Simulation summary

Compound	Symmetry	System	Functional	Remark	Cell volume per atom [Å³ per atom]	measured
SrCu2SiS4	I-42m, No. 121	-	GGA-PBEsol	-	19.2	-
ordered Rb0.5K0.5PF4	C2, No. 5	-	PET-MAD-S 1.6 (machine-learned potential)	-	17.1	-
Nb4RuAlN2	P-6m2, No. 187	-	r2SCAN+D3(BJ)-ATM	-	13.9	-
titanium(II) selenide (TiSe)	P-6m2, No. 187	-	rVV10	-	17.8	TiSe (P63/mmc): volume = 17.06 Å³/atom (diffraction)
TaNb2	Cmmm	-	PET-OMat-S (machine-learned potential)	-	18.3	-
Hg3ZnS2Te2	Amm2	-	r2SCAN+D3(BJ)-ATM	-	28.4	-
TiAl3-type Pd3In	-	under biaxial strain of +1% in the (110) plane	r²SCAN	-	16.1	-
InTaSe4	P2/c, No. 13	-1% [100] uniaxial strain	GGA-PBEsol	-	24.0	-
ordered In0.2Ga0.8Sb	R3m, No. 160	-	PET-MAD-S 1.6+D3(BJ) (machine-learned potential)	-	29.6	-
Ti2NiAu	P4mm, No. 99	under biaxial strain of +1.2% in the (100) plane	GGA-PBEsol	-	14.9	-
ordered Ta0.5Nb1.5CSb	P3m1, No. 156	-	r²SCAN	-	15.9	-
silicon(IV) oxide (SiO2)	R32, No. 155	at 10 GPa	GGA-PBEsol	-	13.6	SiO2 (P3121) at ambient pressure: volume = 12.58 Å³/atom (diffraction)
LuAl3O6	R3, No. 146	-	MACE-MPA-0 (machine-learned potential)	-	9.8	-
TaNbMo2	P4/mmm	-	rSCAN	-	16.6	-
Pb3Cd2S2Se3	R3m, No. 160	-	r²SCAN	-	25.6	-
Zr2CoNi	P2_1/m, No. 11	under biaxial strain of -0.5% in the (001) plane	HSE	-	16.0	-
A-type yttrium(III) oxide	-	-	r2SCAN+rVV10	-	13.4	Y2O3 (Ia-3): volume = 14.87 Å³/atom (diffraction)
MoRuIrO6	P3m1, No. 156	under biaxial strain of -1% in the (0001) plane	GGA-PBEsol	-	9.4	-
Sr2CdCl6	P-31m	at 1.5 GPa	vdW-DF-cx	-	27.4	-
anhydrous copper nitroprusside (FeCuC5N6O)	-	under biaxial strain of +1.2% in the (001) plane	GGA-PBEsol	-	19.6	-
CuPO4	I-4, No. 82	-	GGA-PBEsol	-	12.1	-
orthorhombic iridium monosilicide	-	-	r²SCAN	-	14.2	volume = 13.99 Å³/atom (diffraction)
CuSn3O4	Pmm2, No. 25	-	r2SCAN+rVV10	-	16.8	-
Ca2Pd2Sn	Immm, No. 71	-	vdW-DF-cx	-	22.4	-
manganese disilicide (MnSi2)	P6_422, No. 181	-	optPBE-vdW	-	12.0	-
AuAsTe4	C2/m, No. 12	-	r2SCAN+SOC	-	27.1	-
Ta2AlC MAX phase	P6_3/mmc, No. 194	under biaxial strain of -1.2% in the (10-10) plane	r²SCAN	-	14.0	-
Ba2LaRuO6	R-3	+1.5% biaxial strain in the (0001) plane	SevenNet-0 (machine-learned potential)	not the ground state	16.4	unstrained Ba2LaRuO6 (P-1): volume = 15.59 Å³/atom (diffraction)
Be6ZnS2Se5	R3m, No. 160	-	GGA-PBEsol	-	16.8	-
Ge2Si	Imm2, No. 44	-	PET-MAD-S 1.6 (machine-learned potential)	-	21.9	-
LaSnSbS6	P312	-	HSE	-	25.3	-
Tl3Cd2Cl7	I4/mmm, No. 139	-	r2SCAN+rVV10	-	28.4	-